DFT results

Li-Cu compound Li3Cu [Fm-3m, cubic] by WC => formation energy 0.0 eV/atom
CuPdP [F-43m] by SCAN => formation energy -0.2 eV/atom
Al2SnSe (aluminum tin selenide) [I-42d, tetragonal] by r2SCAN+D3(BJ) => formation energy -0.3 eV/atom
PbSn4GeSi2 [Cm, monoclinic] by MACE-MPA-0 (machine-learned potential) => formation energy 0.1 eV/atom
La-Ir-Zn compound LaIrZn [P-6m2, hexagonal] by TM => formation energy -0.4 eV/atom
SnHgS2 [R-3m] by rSCAN (remark: doubtful: it includes the strain energy of another functional's geometry) => formation energy -0.4 eV/atom
ordered Cs2S0.5Se0.5 [R-3m, rhombohedral] by BLYP+D3 (remark: doubtful: it includes the strain energy of another functional's geometry) => formation energy -1.5 eV/atom
ordered Zn0.5Cd0.5SiP1.5As0.5 [P1, triclinic] by PET-OMAD-S (machine-learned potential) => formation energy -0.2 eV/atom
Al3As2Sb [I-4m2, tetragonal] by PET-OMAD-S (machine-learned potential) => formation energy -0.3 eV/atom
V-Mo-Cu compound V2MoCu [P4/nmm, tetragonal] by HSE06 hybrid DFT (remark: doubtful: it includes the strain energy of another functional's geometry) => formation energy 0.0 eV/atom
Ag-In-Sn compound AgInSn [P2/m, monoclinic] by HSE06 hybrid DFT => formation energy 0.0 eV/atom
zirconium molybdate (ZrMo2O8) [P-3m1, trigonal] by optB88-vdW (remark: doubtful: it relaxed to a cell whose proportions differ from the given one's by over 8%) => formation energy -2.6 eV/atom
Rh-Au compound Rh2Au3 [I4/mmm, tetragonal] by DFT-LDA (remark: doubtful: it includes the strain energy of another functional's geometry) => formation energy 0.2 eV/atom
BaMg2Cu2 [I4/mmm] by rSCAN (remark: doubtful: it includes the strain energy of another functional's geometry) => formation energy 0.0 eV/atom
Ti-Ag-Al compound TiAgAl2 [P4mm, tetragonal] by LAK (remark: doubtful: it includes the strain energy of another functional's geometry) => formation energy 0.0 eV/atom
Pt-Al compound Pt2Al [Cmc21, orthorhombic] by DFT (PBEsol) => formation energy -0.7 eV/atom [experimental value: Pt2Al (Pmma): formation enthalpy -264 kJ/mol (quoted from the de Boer 1988 and Pretorius 1991 compilations)]
SrPdNiZn [R3m] by MS2 (remark: doubtful: it includes the strain energy of another functional's geometry) => formation energy -0.2 eV/atom
Ti-Rh-Pd compound Ti4RhPd [P4/mmm, tetragonal] by SCAN (remark: doubtful: it includes the strain energy of another functional's geometry) => formation energy -0.6 eV/atom
tin monoselenide (SnSe) [I4/m, tetragonal] by revTPSS (remark: doubtful: it includes the strain energy of another functional's geometry) => formation energy -0.4 eV/atom [experimental value: SnSe (Pnma): formation enthalpy -88.7 kJ/mol (298.15 K)]
CdAlAsSe [R3m] by r2SCAN meta-GGA => formation energy -0.7 eV/atom
K5Li3O4 [P-43m] by MACE-MPA-0 (machine-learned potential) => formation energy -1.1 eV/atom
Zn3CaSSe3 [P3m1, trigonal] by PET-MAD-S 1.6 (machine-learned potential) => formation energy -1.1 eV/atom
Sr3Al2As4 (strontium aluminum arsenide) [C2/m, monoclinic] by PET-OMAD-S (machine-learned potential) => formation energy -0.9 eV/atom
CaInGe (calcium indium germanide) [P3m1, trigonal] by BLYP (remark: doubtful: it includes the strain energy of another functional's geometry) => formation energy -0.4 eV/atom